* Sc2InS (R3m): MACE-MPA-0 (machine-learned potential) lowest optical phonon at the zone centre (negative if imaginary) 83.02 cm⁻¹
* LaMnSbO6 (P312): r2SCAN+rVV10 volume 13.1 Å³ per atom
* AuCoO2 (R-3m): PBEsol volume 10.8 Å³ per atom
* Hf2NbS5Te (Cm), -1.5% uniaxial strain along [100]: r2SCAN+D3(BJ) lattice constant a 18.37 Å, lattice constant b 3.580 Å, lattice constant c 6.159 Å, density 6.050 g/cm³, mean distance to the nearest neighbour 2.530 Å, shortest distance from S to its first shell of neighbours 2.482 Å
* Cu3AsS2Se2 (Fmm2), +0.8% biaxial strain in the (100) plane: PBEsol density of states within about 0.2 eV of the Fermi level 0.290 states/eV per atom, energy relative to the unstrained cell 0.914 meV/atom, mean in-plane stress, positive in tension 0.991 GPa
* HfTi4N5 (Immm), +1% uniaxial strain along [010]: LAK density of states within about 0.2 eV of the Fermi level 0.398 states/eV per atom
* blue gold (AuIn2), -1.5% uniaxial strain along [111]: SCAN+rVV10 volume 22.4 Å³ per atom [experiment: unstrained AuIn2 (Fm-3m): volume 22.91 Å³/atom (diffraction)]
* Y4P3Bi (Pm-3m): MACE-MPA-0 (machine-learned potential) shear modulus (Hill average) 51.81 GPa, Young's modulus (Hill average) 126.3 GPa, elastic constant C11 180.3 GPa, elastic constant C12 22.36 GPa, elastic constant C44 38.83 GPa, Poisson's ratio (Hill average) 0.219
* BaAl2O4 (P6322), -2.4% biaxial strain in the (0001) plane: HSE06 calculated smallest direct gap 5.957 eV, energy relative to the unstrained cell 11.19 meV/atom, mean in-plane stress, positive in tension -4.993 GPa [experiment: BaAl2O4 (P63): optical gap 6.5 eV (roughly, at 10 K, by ultraviolet excitation spectroscopy, on a powder)]
* MgPd5Al4 (P4/mmm): r2SCAN energy of formation -0.89 eV per atom
* CaSnSeO6 (P312): r2SCAN density 4.858 g/cm³, mean distance to the nearest neighbour 1.906 Å, lattice constant a 5.129 Å, lattice constant c 5.008 Å, mean distance from the Sn site to its 6 nearest neighbours 2.059 Å
* Ge3SSeTe (Cm): MACE-MPA-0 (machine-learned potential) volume 24.4 Å³ per atom
* dimanganese boride (Mn2B) (I4/mcm): MACE-MPA-0 (machine-learned potential) energy of formation -0.46 eV per atom [experiment: formation enthalpy -91.6 kJ/mol (tetragonal, 298 K)]
* SrNiCuAu (Pm), +0.5% biaxial strain in the (100) plane: r2SCAN density of states within about 0.2 eV of the Fermi level 0.462 states/eV per atom, energy relative to the unstrained cell 0.323 meV/atom, mean in-plane stress, positive in tension 0.536 GPa
* 1:2 ordered perovskite barium magnesium tantalate, at 6 GPa: r2SCAN calculated smallest direct gap 4.062 eV
* Mo8Pd (I4/mmm): EAM (force field) (remark: without LO-TO splitting) top optical phonon 253 cm⁻¹
* KAlTe2 (Immm): AM05 (remark: doubtful: it includes the strain energy of another functional's geometry) energy relative to the C2/c structure 48.62 meV/atom
* Hf3Au (P4/mmm): LDA density of states within about 0.2 eV of the Fermi level 0.810 states/eV per atom, mean Fermi velocity 2.851 10⁵ m/s
* La2PbTiO6 (R3): r2SCANh onset of strong absorption (10 per μm) 3.709 eV, reflectance at 589 nm 15.83 %, refractive index at 589 nm 2.321, extinction coefficient at 589 nm 0.000, refractive index at 193 nm 2.352, extinction coefficient at 193 nm 1.158
* Ba5P2OSe (P4/mmm): PBEsol energy of formation -1.55 eV per atom
* VMo2 (I4/mmm): r2SCAN density of states within about 0.2 eV of the Fermi level 0.486 states/eV per atom, mean Fermi velocity 6.881 10⁵ m/s
* CaPdCl4 (I4/mcm): MACE-MPA-0 (machine-learned potential) lowest optical phonon at the zone centre (negative if imaginary) 61.53 cm⁻¹
* In5GaAlN7 (R3m): PET-MAD-S 1.6 (machine-learned potential) energy of formation -0.12 eV per atom
* HfZrV2C2N2 (C2/m): r2SCAN density 8.127 g/cm³, mean distance to the nearest neighbour 2.130 Å, lattice constant a 20.35 Å, lattice constant b 3.151 Å, lattice constant c 5.421 Å, β of the conventional cell 94.91 °
* MnNiZn6 (I4/mmm), at 3 GPa: PBEsol volume 12.5 Å³ per atom
* Sr3PbSn2O9 (P-3m1): MACE-MPA-0 (machine-learned potential) volume 14.5 Å³ per atom
* Ge7Si (P-43m): PBEsol volume 22.6 Å³ per atom
* BaLaFe2O5 (P4/mmm), spins ferromagnetic: HSE06 calculated band gap 0.00 eV
* copper(I) dicyanamide (CuC2N3) (Pnma), -2% biaxial strain in the (001) plane: PBEsol volume 13.7 Å³ per atom
* TiMoS2Te2 (P-6m2): HSE06 largest spin moment on one atom 0.078 μB
* V2GeO6 (C2/m), no spin: MS-B86bl (remark: doubtful: it includes the strain energy of another functional's geometry) energy relative to the ferromagnetic start 260.4 meV per V atom
* FePt2Ni (P4/mmm), +6.75% shear strain between [110] and [001]: HSE06 (remark: doubtful: the cells may be in different spin or electronic states, so their differences needn't come from the stated change) density of states within about 0.2 eV of the Fermi level 0.329 states/eV per atom, spin polarisation near the Fermi level -33.55 %, largest spin moment on one atom 3.711 μB